DFT results

Task: estimate the r2SCAN+rVV10 result for trigonal Pb1 Sb2 Sn1 Te2 in P3m1, no. 156.
Answer: V/N 32.7 A^3/atom

Q: What does DFT (r2SCAN) give for tetragonal Cu4 Fe1 In3 Te8 in P4̄, no. 81?
A: The magnetization M is 0.00 μB per atom.

Q: What does PET-MAD give for a (111)-oriented L12 Pt₃Sn surface?
A: The E_ads(H₂S, molecular) (MLIP energies and geometries) is -0.75 eV.

Q: What does hybrid DFT (HSE06) give for monoclinic Al1 Sb1 Te2 Zn2 in Cc, no. 9 (carriers: holes)?
A: The smallest eigenvalue of the HSE06 hole effective mass tensor is 0.43 m_0, the largest eigenvalue of the HSE06 hole effective mass tensor is 0.49 m_0, the assured HSE06 hole DOS effective mass is 0.62 m_0, the Nv*K* for holes (HSE06) is 1.6, the assured valence-band Fermi surface complexity factor Nv*K* from HSE06 is 1.6 and the smallest HSE06 direct gap between the top two valence bands near the band edge is 0.01 eV.

Task: estimate the DFT (r2SCAN) result for alpha-Na₂IrO₃.
Answer: G-modulus 54 GPa and E-modulus 139 GPa

Task: estimate the DFT (r2SCAN) result for orthorhombic perovskite YScO₃.
Answer: magnetization M 0.00 μB per atom

Task: estimate the DFT (r2SCAN) result for monoclinic Hf1 N8 W4 in P2/m, no. 10.
Answer: magnetization M 0.00 μB per atom

Q: What does DFT (r2SCAN) give for monoclinic ordered Ba₀.₅Sr₁.₅Ge in P2₁/m, no. 11?
A: The G-modulus is 17 GPa and the E-modulus is 44 GPa.

Q: What does DFT-PBEsol give for hexagonal Au2 Ta1 in P6₂22, no. 180?
A: The V/N is 17.2 A^3/atom.

Q: What does r2SCAN+D4 give for BiSb3Te6 in R3m?
A: The K0 is 28 GPa.
Experimentally, BiSb3Te6 (alloy, R-3m) has a bulk modulus of 39 GPa (ultrasonic pulse-echo).

Q: What does DFT (r2SCAN) give for a (121)-oriented orthorhombic Al1 Nd1 O3 surface in Imma, no. 74?
A: The surface formation energy is 1.56 J m-2.

Task: estimate the r2SCAN+rVV10 result for rhombohedral Ge31 Tc1 Te32 in R3m, no. 160.
Answer: E_form -0.02 eV atom⁻¹

Q: What does r2SCAN+rVV10 give for Be2TeSe in I-42d?
A: The K0 is 70 GPa.

Q: What does r2SCAN+rVV10 give for cubic B3 I1 Na4 O12 Si3 in P4̄3n, no. 218?
A: The theoretical bandgap is 5.58 eV.

Q: What does r2SCAN+rVV10 give for trigonal Ge2 Sc2 Te5 in P3̄m1, no. 164?
A: The G-modulus is 23 GPa and the E-modulus is 57 GPa.

Task: estimate the DFT (r2SCAN) result for a (210)-oriented C15 ZrW₂ surface.
Answer: surface formation energy 3.28 J m-2